DFT results

Crystal  Space group  System  Theory  Remark  Result  experiment
CuCdSi  Fmmm  -  PBEsol  -  cell parameter a 5.039 Å; unit cell dimension b 8.203 Å; cell length c 9.151 Å; D_calc 7.166 g cm⁻³; average distance from each atom to its closest neighbor 2.595 Å  -
ScVSiGe  #26  -  PBEsol  -  cell parameter a 3.694 Å; unit cell dimension b 5.066 Å; cell length c 6.667 Å; D_calc 5.232 g cm⁻³; average distance from each atom to its closest neighbor 2.518 Å  -
Sb₂Se₃  #62  +3% axial strain in the [010] direction  PBE+D3(BJ)  -  cell parameter a 11.57 Å; unit cell dimension b 4.107 Å; cell length c 11.20 Å; D_calc 5.997 g cm⁻³; average distance from each atom to its closest neighbor 2.697 Å; min. Sb–1NN distance 2.638 Å  Sb2Se3 (Pnma): a = 11.788, b = 3.979, c = 11.635 Å (300 K, powder XRD, on the paper's own axes); unstrained Sb2Se3 (Pnma): density 5.81 g/cm³ (300 K)
ordered Sn₀.₂₅Ge₀.₅Si₀.₂₅O₂  #47  biaxially strained by +0.75% in the (001) plane  PBE  -  cell parameter a 2.966 Å; unit cell dimension b 6.415 Å; cell length c 6.419 Å; D_calc 5.711 g cm⁻³; average distance from each atom to its closest neighbor 1.903 Å; min. O–1NN distance 1.858 Å  -
Zn3STe2  I-4m2  -  PBE  -  cell parameter a 4.213 Å; cell length c 17.70 Å; D_calc 5.109 g cm⁻³; average distance from each atom to its closest neighbor 2.542 Å  -
CuSbSe₂  #156  -  PBEsol  -  cell parameter a 3.977 Å; cell length c 7.311 Å; D_calc 5.692 g cm⁻³; average distance from each atom to its closest neighbor 2.469 Å  -
BiSbSTe₂  #8  biaxially strained by -0.8% in the (100) plane  PBE+D3(BJ)  -  cell parameter a 19.76 Å; unit cell dimension b 4.160 Å; cell length c 7.216 Å; D_calc 6.975 g cm⁻³; average distance from each atom to its closest neighbor 2.911 Å; min. S–1NN distance 2.694 Å  -
Fe₅Co₄Ni  #65  -  PBEsol  -  cell parameter a 3.941 Å; unit cell dimension b 19.68 Å; cell length c 2.828 Å; D_calc 8.688 g cm⁻³; average distance from each atom to its closest neighbor 2.415 Å; min. Fe–1NN distance 2.407 Å  -
PdTaNbS₆  -  freestanding sheet, +6% uniaxial strain along the shortest lattice vector  PBE  -  cell parameter a 3.479 Å; unit cell dimension b 18.13 Å; average distance from each atom to its closest neighbor 2.426 Å; thickness excluding van der Waals radii 3.618 Å; min. S–1NN distance 2.339 Å; largest S–ligand distance in the first coordination shell 2.607 Å  -
Pb3GeSe4  Cm  at 3 GPa  rev-vdW-DF2  -  cell parameter a 5.989 Å; unit cell dimension b 5.960 Å; cell length c 11.94 Å; D_calc 7.872 g cm⁻³; average distance from each atom to its closest neighbor 2.836 Å; first-shell ⟨d⟩ at the Se site 2.932 Å  -
MnCu₅  #10  +1.5% axial strain in the [001] direction  PBE  -  cell parameter a 4.465 Å; unit cell dimension b 2.594 Å; cell length c 6.443 Å; D_calc 8.293 g cm⁻³; average distance from each atom to its closest neighbor 2.578 Å; min. Cu–1NN distance 2.576 Å  -
ordered Hf₀.₅Zr₀.₅O₂  #65  -  PBEsol  -  cell parameter a 6.821 Å; unit cell dimension b 6.834 Å; cell length c 3.219 Å; D_calc 7.386 g cm⁻³; average distance from each atom to its closest neighbor 2.079 Å  -
NbWS₂Se₂  #187  -  PBE+D3(BJ)  -  cell parameter a 3.275 Å; cell length c 12.41 Å; D_calc 7.182 g cm⁻³; average distance from each atom to its closest neighbor 2.501 Å  -
SrZrPd4Ga4  P4mm  -3% biaxial strain in the (001) plane  PBE  -  cell parameter a 4.058 Å; cell length c 11.24 Å; D_calc 7.923 g cm⁻³; average distance from each atom to its closest neighbor 2.617 Å; min. Sr–1NN distance 3.142 Å; largest Sr–ligand distance in the first coordination shell 3.588 Å  -
MnFe₂Ni₉  #123  biaxially strained by +1.5% in the (110) plane  PBEsol  -  cell parameter a 3.507 Å; cell length c 10.64 Å; D_calc 8.825 g cm⁻³; average distance from each atom to its closest neighbor 2.450 Å; min. Fe–1NN distance 2.450 Å; largest Fe–ligand distance in the first coordination shell 2.509 Å  -
ordered In₀.₇₅Ga₀.₂₅P₀.₅As₀.₅  #38  pressure: 1 GPa  PBEsol  -  cell parameter a 4.140 Å; unit cell dimension b 8.254 Å; cell length c 11.70 Å; D_calc 5.199 g cm⁻³; average distance from each atom to its closest neighbor 2.482 Å; min. P–1NN distance 2.392 Å  -
CuO2  Cmcm  -  r²SCAN+D3(BJ)  -  cell parameter a 2.945 Å; unit cell dimension b 9.830 Å; cell length c 3.761 Å; D_calc 5.829 g cm⁻³; average distance from each atom to its closest neighbor 1.944 Å; min. Cu–1NN distance 1.941 Å  -
Al₃V₃N₈  #166  -  PBE  -  cell parameter a 5.817 Å; cell length c 14.08 Å; D_calc 4.175 g cm⁻³; average distance from each atom to its closest neighbor 1.882 Å  -
ST12 Ge  -  +1.5% axial strain in the [110] direction  PBE  -  cell parameter a 6.048 Å; cell length c 7.144 Å; D_calc 5.540 g cm⁻³; average distance from each atom to its closest neighbor 2.526 Å; min. Ge–1NN distance 2.524 Å; largest Ge–ligand distance in the first coordination shell 2.557 Å  Ge (γ, tP12, P43212): density 5880 kg/m³ (metastable, decompressed from high pressure); unstrained Ge (st12, P43212): a = 5.93, c = 6.98 Å
ordered TiPtGe₀.₅Si₀.₅  #160  biaxially strained by +2% in the (112̄0) plane  PBEsol  -  cell parameter a 4.201 Å; cell length c 20.79 Å; D_calc 9.376 g cm⁻³; average distance from each atom to its closest neighbor 2.544 Å; min. Pt–1NN distance 2.531 Å; largest Pt–ligand distance in the first coordination shell 2.636 Å  -
ordered W₀.₅Mo₀.₅N  #164  biaxially strained by -2% in the (0001) plane  PBE  -  cell parameter a 2.800 Å; cell length c 5.820 Å; D_calc 12.93 g cm⁻³; average distance from each atom to its closest neighbor 2.174 Å; min. Mo–1NN distance 2.178 Å; largest Mo–ligand distance in the first coordination shell 2.178 Å  -
ordered K₀.₅Li₀.₅AuS  #38  biaxially strained by -0.8% in the (001) plane  PBE  doubtful  cell parameter a 6.380 Å  -
cubic spinel Mn3O4  Fd-3m  -  PBEsol  -  cell parameter a 8.372 Å; D_calc 5.180 g cm⁻³; average distance from each atom to its closest neighbor 1.987 Å  a = 8.7 Å (γ, cubic); Mn3O4 (hausmannite, I41/amd): density 4.84 g/cm³ (given as specific gravity)
Mg₂AuCu₃  #166  biaxially strained by +1.5% in the (0001) plane  PBE  -  cell parameter a 5.074 Å; cell length c 12.93 Å; D_calc 7.537 g cm⁻³; average distance from each atom to its closest neighbor 2.697 Å; min. Au–1NN distance 2.606 Å; largest Au–ligand distance in the first coordination shell 2.982 Å  -
VCuO₄  #74  +2% axial strain in the [001] direction  r2SCAN  -  cell parameter a 5.605 Å; unit cell dimension b 6.129 Å; cell length c 7.687 Å; D_calc 4.490 g cm⁻³; average distance from each atom to its closest neighbor 1.756 Å; min. V–1NN distance 1.672 Å  -
PbSi₃C₂Ge₂  #35  -  r2SCAN  -  cell parameter a 6.347 Å; unit cell dimension b 7.906 Å; cell length c 5.373 Å; D_calc 5.676 g cm⁻³; average distance from each atom to its closest neighbor 2.105 Å; min. Pb–1NN distance 2.498 Å  -
RuB₂  #59  -1% axial strain in the [001] direction  r2SCAN  -  cell parameter a 2.877 Å; unit cell dimension b 4.651 Å; cell length c 3.996 Å; D_calc 7.620 g cm⁻³; average distance from each atom to its closest neighbor 1.938 Å; min. Ru–1NN distance 2.146 Å  RuB2 (Pmmn): a = 2.866 Å (powder XRD, on the paper's own axes); unstrained RuB2 (Pmmn): density 7.567 g/cm³ (X-ray)
Hg2ClI  I4mm  -  r²SCAN+D3(BJ)  -  cell parameter a 4.753 Å; cell length c 11.33 Å; D_calc 7.311 g cm⁻³; average distance from each atom to its closest neighbor 2.568 Å; min. I–1NN distance 2.726 Å; largest I–ligand distance in the first coordination shell 2.726 Å  -
CuInW₂O₈  #15  biaxially strained by +2.4% in the (100) plane  PBEsol  -  cell parameter a 9.316 Å; unit cell dimension b 11.91 Å; cell length c 5.099 Å; D_calc 7.916 g cm⁻³; average distance from each atom to its closest neighbor 1.906 Å; min. In–1NN distance 2.141 Å  CuInW2O8 (C2/c): a = 9.658, b = 11.65, c = 4.986 Å (X-ray diffraction, on the paper's own axes)
LiLaVAs2  Pmmm  +1.2% biaxial strain in the (100) plane  PBEsol  -  cell parameter a 4.016 Å; unit cell dimension b 4.175 Å; cell length c 5.800 Å; D_calc 5.919 g cm⁻³; average distance from each atom to its closest neighbor 2.677 Å; min. As–1NN distance 2.530 Å  -
ordered Ba₀.₅Sr₀.₅TiO₃  #123  -  PBE  -  cell parameter a 3.988 Å; cell length c 7.972 Å; D_calc 5.456 g cm⁻³; average distance from each atom to its closest neighbor 2.146 Å  -
CuInCl₄  #65  pressure: 6 GPa  PBEsol  -  cell parameter a 7.938 Å; unit cell dimension b 8.309 Å; cell length c 3.643 Å; D_calc 4.425 g cm⁻³; average distance from each atom to its closest neighbor 2.396 Å  -